Q: What does PET-MAD-S 1.6 (machine-learned potential) give for La2GaAl2Ge (space group P-6m2, No. 187) (remark: without LO-TO splitting)?
A: The top zone-centre optical mode is 322 1/cm.

Task: estimate the PBE0 result for rock-salt YN (space group Fm-3m, No. 225) ([001] axis strained by +2%, remaining dimensions unchanged).
Answer: computed Eg (direct) 2.241 eV
Experimentally, unstrained YN (Fm-3m) has a smallest direct gap of 1.45 eV (powder, optical absorption edge).

Task: estimate the TM result for In7AlSb8 (space group Amm2) (-2% uniaxial strain along [010]) (remark: doubtful: the gap is so narrow that the bands may be crossed or inverted).
Answer: computed Eg (direct) 0.134 eV

Q: What does HISS give for VNi2Al (space group P4/mmm, No. 123) (under biaxial strain of +1% in the (001) plane)?
A: The computed band gap is 0.00 eV.
In experiments on unstrained VNi2Al (Heusler, Fm-3m), the band gap is 0 eV (a metal, no gap).

Task: estimate the r2SCAN meta-GGA result for AgGa2S3Cl (space group Cm, No. 8).
Answer: enthalpy of formation -0.81 eV/atom

Task: estimate the DFT-LDA result for MgSc2Ni (space group P4/mmm, No. 123).
Answer: DOS within ~0.2 eV of EF 0.770 states/eV per atom and Fermi velocity averaged over the Fermi surface 3.324 10⁵ m/s

Task: estimate the MACE-MPA-0 (machine-learned potential) result for Ba2AgAu4Sb3 (space group P-4m2, No. 115) (under uniaxial strain of +2.25% in the [110] direction).
Answer: cell volume per atom 27.0 Å^3/atom

Task: estimate the GW (G0W0 from r2SCAN) result for AsS2 (space group C2/m, No. 12) (under uniaxial strain of +2% in the [010] direction).
Answer: computed band gap 1.57 eV